Calculations on C20H13Br2P (space group P-1) with HSE06+D3 yield a cell length a of 9.489 Å, a lattice constant b of 10.08 Å, a c-axis length of 10.66 Å, a mass density of 1.721 g/cc and an average nearest-neighbor distance of 1.205 Å. Experimentally, C20H13Br2P (P-1) has a = 9.481, b = 10.101, c = 10.694 Å (single crystal, 170 K, single-crystal X-ray diffraction, on the paper's own axes).
Calculations on Sb4N6O (space group Pnnm) with DFT (PBEsol) yield an electron effective mass m* of 0.27 m_e.
With vdW-DF2, we obtain for GeC (space group P63/mmc) (-1.2% uniaxial strain along [0001]) a wavenumber of the lowest-lying optical phonon at the Brillouin zone centre (negative if imaginary) of 37.60 1/cm.
With B1WC, we obtain for C2H2N2O (space group Pnma) (under 1 GPa) a calculated smallest direct gap of 5.285 eV.